DFT results

When ErOs2Si2 (I4/mmm) is measured, a = 4.116, c = 9.627 Å (diffraction). Calculations on ErOs$_2$Si$_2$ in I4/mmm, No. 139 with DFT (PBEsol) yield a unit-cell parameter a of 4.115 angstrom, a unit-cell edge length c of 9.659 angstrom, a crystal density of 12.26 g/cm3, a ⟨d$_{NN}$⟩ of 2.534 angstrom and a shortest interatomic distance of 2.378 angstrom.
With WC, we obtain for the (100) surface of Ta$_4$Mo$_3$ in C2/m, No. 12 (15.2 Å film) an electronic DOS in a window of about ±0.2 eV centered on the Fermi energy of 0.790 states/eV per atom.
Calculations on a neutral gold-on-scandium antisite (Au$_{Sc}$) in ScRhAu$_2$ in P4/mmm, No. 123 (32-atom cell) with r2SCAN-L yield an electronic DOS in a window of about ±0.4 eV centered on the Fermi energy of 0.283 states/eV per atom.
When Mn2AlB2 (Cmmm) is measured, the ordered moment is 0.71 μB (for Mn, 1.6 K, neutron powder diffraction). Calculations on Mn2AlB2 MAB phase in Cmmm with r2SCAN meta-GGA yield an electronic DOS in a window of about ±0.4 eV centered on the Fermi energy of 0.400 states/eV per atom, a spin polarization P close to the Fermi level of 43.06 % and a largest local magnetic moment (spin contribution) of 0.533 μB.
Calculations on FeCo$_7$ in P-6m2, No. 187 with r2SCAN meta-GGA yield a calculated band gap E$_g$ of 0.00 eV.
Calculations on the (110) surface of La$_8$Ag$_2$Al in C2/m, No. 12 (9.8 Å film) with r2SCAN+SOC yield a workfunction of 2.70 eV.
Calculations on Zr$_3$RuZn$_2$ in P-3m1, No. 164 with DFT (PBEsol) (remark: without LO-TO splitting) yield a highest optical phonon frequency at Γ of 225 cm⁻¹.
With HSEsol, we obtain for Zr$_3$Si$_5$C$_8$ in P3m1, No. 156 a calculated largest energy gap near the Fermi level of 1.367 eV and a calculated HOMO-LUMO gap of 1.367 eV.
With HSE06 hybrid DFT, we obtain for MgGeAs$_2$ in I-42d, No. 122 a V/N of 24.6 Å³/atom.
Calculations on the (100) surface of Ta$_6$Ru$_5$Rh in C2/m, No. 12 (6.2 Å film) with DFT (PBEsol) yield an electronic DOS in a window of about ±0.2 eV centered on the Fermi energy of 0.930 states/eV per atom.
With HISS, we obtain for the (100) surface of Zr$_5$TiC$_6$ in C2/m, No. 12 (13.8 Å film) a calculated band gap E$_g$ of 0.00 eV.
Calculations on silver-site cadmium (Cd$_{Ag}$) in CaAgZnSi$_2$ in I-4m2, No. 119 (1 in 5) with HSE06 hybrid DFT yield a substitution energy E$_{sub}$ of 0.37 eV.